[LDA] W6GeSi2 (P-62m), on the lattice of Ti6GeSi2: density of states within about 0.2 eV of the Fermi level = 0.633 states/eV per atom
[HSE06] α-elemental tin (Fd-3m), (110) biaxial strain, ε = -0.5%: volume = 35.0 Å³/atom; vs experiment: unstrained Sn (Fd-3m): volume 34.19 Å³/atom (diffraction)
[r2SCAN] Ag₂PbGeCl₆ (R3) (remark: without LO-TO splitting): top optical phonon = 265 cm-1
[PET-OMAD-S (machine-learned potential)] B11 AgTi: volume = 16.5 Å³/atom; vs experiment: AgTi (P4/mmm): volume 17.17 Å³/atom (diffraction)
[HSE06] ZrCo4Cu (F-43m) (remark: doubtful): volume = 13.6 Å³/atom
[AK13] CaO₃ (Aea2), (001) biaxial strain, ε = +1%: mean electronic relative permittivity = 2.728, long-wavelength refractive index (mean over directions) = 1.652
[N12] PdPtAgAl (I4/mmm): energy of formation = -0.64 eV/atom
[PBEsol] Na2LiBi (P63/mmc): volume = 26.9 Å³/atom